Computed values

| crystal | symmetry | system | method | average volume per atom [Å^3/atom] | lab value |
|---|---|---|---|---|---|
| SrPbTi$_{2}$O$_{6}$ | P4mm, No. 99 | - | GGA-PBE | 12.9 | - |
| ordered Ba$_{0.5}$Sr$_{0.5}$Au$_{5}$ | P6/mmm, No. 191 | uniaxially strained by +1.6% along [0001] | PET-MAD-S 1.6 (machine-learned potential) | 22.0 | - |
| YAl$_{4}$N$_{5}$ | Immm, No. 71 | - | GGA-PBE | 9.9 | - |
| LiPdGa$_{2}$ | Fm$\bar{3}$m, No. 225 | - | r²SCAN | 14.2 | volume 13.87 Å³/atom (diffraction) |
| PbTe | P63/mmc | -1.5% biaxial strain in the (0001) plane | CHGNet 0.3.0 (machine-learned potential) | 35.1 | unstrained PbTe (Fm-3m): volume 33.73 Å³/atom (diffraction) |
| MgMnBi2 | P4/nmm | - | GGA-PBEsol | 23.7 | - |
| Sb2Te3 | R-3m | - | CHGNet 0.3.0+D3(BJ) (machine-learned potential) | 31.6 | volume 31.97 Å³/atom (302 K, diffraction) |
| Ba2SmFe3O7 | Fmm2 | - | PBE+U | 14.5 | - |
| Mg$_{2}$CdZnO$_{4}$ | Pm, No. 6 | - | AM05 | 13.1 | - |
| Mo$_{2}$AuGa | P4/mmm, No. 123 | - | GGA-PBEsol | 15.4 | - |
| tetragonal strontium nickel molybdate | - | uniaxially strained by +2% along [100] | PET-OMat-S (machine-learned potential) | 12.7 | unstrained Sr2NiMoO6 (I4/m): volume 12.16 Å³/atom (diffraction) |
| Cd3Br4Cl2 | P-1 | -2.4% biaxial strain in the (100) plane | r²SCAN+D3(BJ) | 26.9 | - |
| cubic SrTiO3 | Pm-3m | - | LDA | 11.5 | volume 11.85 Å³/atom (diffraction) |
| IrPt$_{2}$NiSi$_{2}$ | R$\bar{3}$m, No. 166 | under 2 GPa | LDA | 14.3 | - |
| D022 tantalum trialuminide | - | uniaxially strained by -2% along [001] | PET-OMat-S (machine-learned potential) | 15.8 | unstrained TaAl3 (I4/mmm): volume 15.75 Å³/atom (293 K, diffraction) |
| GdHgAl | P63/mmc | - | GGA-PBE | 23.3 | - |
| rutile (titania) | - | -3% equibiaxial strain in (001) | Buckingham (force field) | 9.7 | unstrained TiO2 (P42/mnm): volume 10.39 Å³/atom (300 K, diffraction) |
| rock-salt SnSe | Fm-3m | +1.2% biaxial strain in the (110) plane | LDA | 25.9 | unstrained SnSe (Fm-3m): volume 27.27 Å³/atom (diffraction) |
| LiInPCl | P$\bar{6}$m2, No. 187 | - | GGA-PBE | 27.0 | - |
| bismuth(III) telluride | R$\bar{3}$m, No. 166 | -0.5% equibiaxial strain in (0001) | PBE+D3 | 34.8 | unstrained Bi2Te3 (R-3m): volume 33.95 Å³/atom (diffraction) |
| TiSi$_{3}$O$_{8}$ | R3m, No. 160 | R3m site ordering, fraction of unlike pairs = 50% | rigid-ion Morse (force field) | 18.5 | - |
| Ga$_{5}$AlN$_{4}$P$_{2}$ | Cm, No. 8 | - | GGA-PBE | 14.3 | - |
| HfZrTi$_{2}$N$_{4}$ | Pmmm, No. 47 | +1.6% equibiaxial strain in (010) | GGA-PBEsol | 10.9 | - |
| InGaAsSb | R3m, No. 160 | - | r²SCAN+rVV10 | 28.3 | - |
| HfZrTi$_{2}$Ir$_{4}$Si$_{4}$ | Pm, No. 6 | - | GGA-PBE | 15.4 | - |
| marcasite-type ruthenium diantimonide | Pnnm, No. 58 | -1.2% equibiaxial strain in (001) | vdW-DF-C09 | 21.3 | unstrained RuSb2 (Pnnm): volume 21.05 Å³/atom (diffraction) |
| gold | Fm$\bar{3}$m, No. 225 | - | GGA-PBEsol | 17.3 | volume 16.96 Å³/atom (diffraction) |
| K$_{6}$NbVSe$_{8}$ | R3, No. 146 | - | GGA-PBEsol | 30.9 | - |
| NiFeO$_{3}$ | R32, No. 155 | - | GGA-PBE | 9.4 | - |
| In3PAs2 | P3m1 | - | PET-OMat-S (machine-learned potential) | 28.6 | - |
| Li6In5Al | P3m1 | at 2.5 GPa | PET-OMAD-S (machine-learned potential) | 17.7 | - |
| ordered Zr$_{0.5}$Ti$_{0.5}$Si | Pmn2$_{1}$, No. 31 | -1% equibiaxial strain in (001) | GGA-PBE | 16.1 | - |